{"formula": "TaMo3S8", "sg": "P-6m2", "xc": "r²SCAN+D3(BJ)", "volume [Å³ per atom]": 18.2}
{"formula": "SnZn₂Se₂Te", "sg": "P3̄m1", "xc": "SevenNet-l3i5 (machine-learned potential)", "bulk modulus [GPa]": 54}
{"formula": "Na5LiS6", "sg": "Amm2", "xc": "PBE", "lowest optical phonon at the zone centre (negative if imaginary) [cm⁻¹]": -64.70, "mean electronic relative permittivity": 3.816, "long-wavelength refractive index (mean over directions)": 1.953}
{"formula": "CdHgSTe", "sg": "P3m1", "xc": "PET-OMat-S+D3(BJ) (machine-learned potential)", "formation energy [eV per atom]": -0.26}
{"formula": "PbSbAsO₆", "sg": "P3̄1c", "case": "+2.4% (0001) biaxial strain", "xc": "MACE-MPA-0 (machine-learned potential)", "volume [Å³ per atom]": 14.7}
{"formula": "Cu₂ZnSnO₄", "sg": "P4mm", "case": "under 6 GPa", "xc": "PBE+D3(BJ)+U", "remark": "doubtful: the cell's symmetry or starting geometry may have kept it from a lower structure", "density of states within about 0.2 eV of the Fermi level [states/eV per atom]": 0.326}
{"formula": "PtCoSi", "sg": "F-43m", "xc": "PBE", "volume [Å³ per atom]": 13.9}
{"formula": "Zr₄CAs₄", "sg": "I4/mmm", "case": "-1.2% (001) biaxial strain", "xc": "PBEsol", "remark": "doubtful", "energy relative to the unstrained cell [meV/atom]": 2.539}
{"formula": "zinc-blende gallium mononitride", "xc": "revTPSS", "energy relative to the wurtzite structure [meV/atom]": 6.95}
{"formula": "Ca₂HfRuO₆", "sg": "C2/m", "case": "cell parameters taken from Sr₂HfRuO₆", "xc": "vdW-DF2", "theoretical band gap [eV]": 0.00}
{"formula": "RuNiAl₂", "sg": "P4mm", "xc": "PBE", "volume [Å³ per atom]": 12.9}
{"formula": "NbSi₅C₃Ge₃", "sg": "P3m1", "xc": "PBE", "volume [Å³ per atom]": 16.1}
{"formula": "alpha-quartz silicon(IV) oxide", "case": "-1% strain applied along the [112̄0] axis", "xc": "Vashishta (force field)", "energy relative to the unstrained cell [meV/atom]": 0.235, "uniaxial stress, positive in tension [GPa]": -0.604}
{"formula": "high-temperature tetragonal La₂NiO₄", "xc": "PBE", "volume [Å³ per atom]": 14.6, "expt.": "volume = 13.52 Å³/atom (diffraction)"}
{"formula": "AlCl3", "case": "sheet, -2% biaxial strain in its plane", "xc": "r2SCAN", "energy relative to the unstrained cell [meV/atom]": 6.749, "mean in-plane stress, positive in tension [N/m]": -1.315}
{"formula": "WMoS₃Te", "sg": "P3m1", "case": "-3% (0001) biaxial strain", "xc": "PBE+D3(BJ)", "volume [Å³ per atom]": 17.9}
{"formula": "rock-salt caesium hydride", "sg": "Fm3̄m", "xc": "PBEsol", "density [g/cm³]": 3.649, "mean distance to the nearest neighbour [Å]": 3.123, "lattice constant a [Å]": 6.247, "mean distance from the Cs site to its 6 nearest neighbours [Å]": 3.123, "expt.": "density = 3.4 g/cm³ (298 K), a = 6.39 Å (rock salt)"}
{"formula": "MgSnO2", "sg": "P4mm", "xc": "PBE+D3(BJ)", "volume [Å³ per atom]": 17.0}
{"formula": "HfSSe", "case": "isolated sheet, isotropic in-plane strain of +2.4%", "xc": "r2SCAN", "electron affinity [eV]": 5.00}
{"formula": "monoclinic indium(II) selenide", "sg": "C2/m", "xc": "SevenNet-0+D3(BJ) (machine-learned potential)", "remark": "without LO-TO splitting", "highest zone-center phonon [cm⁻¹]": 219, "expt.": "InSe (gamma (layered), R3m): highest zone-centre phonon = 227 cm⁻¹ (Raman)"}
{"formula": "Ru₅Pt₃", "sg": "P6̄m2", "case": "+2% (0001) biaxial strain", "xc": "r2SCAN", "lattice constant a [Å]": 2.780, "lattice constant c [Å]": 17.45, "density [g/cm³]": 15.51, "mean distance to the nearest neighbour [Å]": 2.660, "shortest distance from Ru to its first shell of neighbours [Å]": 2.595, "longest distance from Ru to its first shell of neighbours [Å]": 2.780}
{"formula": "carbon dioxide (CO₂)", "sg": "P4₂/mnm", "xc": "PBEsol", "remark": "doubtful: it includes the strain energy of another functional's geometry", "energy relative to the P41212 structure [meV/atom]": 987.3}
{"formula": "AlIn₂GaAs₄", "sg": "P4̄2m", "xc": "SevenNet-l3i5 (machine-learned potential)", "remark": "without LO-TO splitting", "highest zone-center phonon [cm⁻¹]": 309}
{"formula": "vacancy-ordered double perovskite dicesium tin hexaiodide", "xc": "r2SCAN", "theoretical smallest direct gap [eV]": 0.455}